Simulation summary

TaP [P-6m2] / PET-OMat-S (machine-learned potential) / E_form: -0.92 eV/atom
Mo3Cu [Pm-3n] / PET-OMat-S (machine-learned potential) / bulk modulus B: 199 GPa
SrHSeBr [P63mc] / r2SCAN / E_form: -1.48 eV/atom
PbP2O6F2 [P-3] / HSE06+D3(BJ) / calculated E_gap: 4.34 eV
ordered Ba1.5Sr1.25Ca0.25Mg [C2/m], under biaxial strain of +2% in the (010) plane, other dimensions fixed / r2SCAN / density of states within about 0.4 eV of the Fermi energy: 1.203 states/eV per atom / mean in-plane stress (negative in compression): 0.543 GPa
AgCu8 [I4/mmm] / MACE-MPA-0 (machine-learned potential) / E_form: 0.04 eV/atom
SbTaO4 [Cmc21] / B3LYP / calculated Eg (direct): 4.450 eV; vs experiment: SbTaO4 (Pna21): band gap 3.7 eV (powder, diffuse reflectance)
AuSn2Bi [P21/m] / r2SCAN (remark: doubtful: it relaxed to a cell whose proportions differ from the given one's by over 8%) / density of states within about 0.2 eV of the Fermi energy: 0.421 states/eV per atom
Cu5PdNi2 [I4/mmm] / SevenNet-l3i5 (machine-learned potential) / average volume per atom: 12.0 Å³ per atom
CsTiI3 [P63/mmc] / MS-PBEl / density of states within about 0.2 eV of the Fermi energy: 0.742 states/eV per atom / spin polarization near the Fermi level: 100 % / highest spin magnetic moment among all atomic sites: 1.552 μB
NaInAs [C2/m] / LDA (remark: doubtful: it includes the strain energy of another functional's geometry) / E_form: -0.33 eV/atom
TiPt [R-3m] / WC / calculated E_gap: 0.00 eV
Ti5Co4Pt [P4/mmm] / PET-OMat-S (machine-learned potential) / E_form: -0.48 eV/atom
ordered Ba2AuAs0.5P0.5 [P2/m] / PBEsol (remark: without LO-TO splitting) / maximum zone-center phonon frequency (no LO-TO splitting): 191 cm-1
GeSi4C4Sn [I-4] / r²SCAN+D3(BJ) / average volume per atom: 13.0 Å³ per atom
RbNaMnF5 [Pmmm] / SevenNet-l3i5 (machine-learned potential) / average volume per atom: 17.9 Å³ per atom
ZrPt2S6 [C2/m] / PET-OMAD-S+D3(BJ) (machine-learned potential) (remark: doubtful: it relaxed to a cell whose proportions differ from the given one's by over 8%) / average volume per atom: 17.7 Å³ per atom
Ca2Cu2BiSb [P-4m2] / optB86b-vdW / calculated E_gap: 0.00 eV
Ca3Zn2Ga [P-3m1] / MACE-MPA-0 (machine-learned potential) / bulk modulus B: 31 GPa
BeAs2 [C2/c], -0.8% biaxial strain in the (001) plane / LAK (remark: doubtful) / electron effective mass m*: 0.41 m0
BeZnSeTe [Pmm2], under biaxial strain of -3% in the (010) plane, other dimensions fixed / evGW@r²SCAN / calculated Eg (direct): 2.602 eV
Fe2NiPdTe8 [C2/m] / MACE-MPA-0 (machine-learned potential) / lowest optical phonon frequency at Γ (imaginary shown as negative): 45.64 cm-1
hexagonal diamond Si / MS0 / hole effective mass mh* harmonically averaged over directions: 0.310 m0; vs experiment: Si (phase not stated): hole mass 0.16 m_e (lowest hole mass)
Ta2SiSeTe [P3m1], +1% uniaxial strain along [1-100] / OFR2 / calculated E_gap: 0.00 eV
V4Co5Bi5 [I-4] / PBEsol+U / calculated Eg (direct): 0.993 eV
MnCoPd2Fe8 [I4mm] / r2SCAN / net spin moment: 2.39 Bohr magnetons per atom
NbMo5W3 [Imm2] / PET-OMat-S (machine-learned potential) / G_Hill: 115.7 GPa / polycrystalline Young's modulus (Hill): 301.6 GPa / Poisson's ratio (Hill): 0.303 / polycrystalline longitudinal sound velocity: 5.649 km/s / transverse sound velocity vt of the polycrystalline aggregate: 3.003 km/s / Debye temperature derived from elastic moduli: 395.1 K
body-centered cubic Sn, at a pressure of 1.5 GPa / LDA / calculated E_gap: 0.00 eV; vs experiment: Sn (α) at ambient pressure: band gap 0.0 eV (0 K, direct)
double perovskite MgLa2GeO6 / PBEsol / average volume per atom: 11.6 Å³ per atom
Hf3Zr3PtSb2 [P-62m] / LDA / density of states within about 0.2 eV of the Fermi energy: 0.647 states/eV per atom
ordered ScTa0.75Nb0.25O4 [C2] / Hartree-Fock / calculated E_gap: 13.62 eV
Zr2Ti2Ru3N7 [R3m], biaxially strained by -0.5% in the (0001) plane / PBEsol / average volume per atom: 10.1 Å³ per atom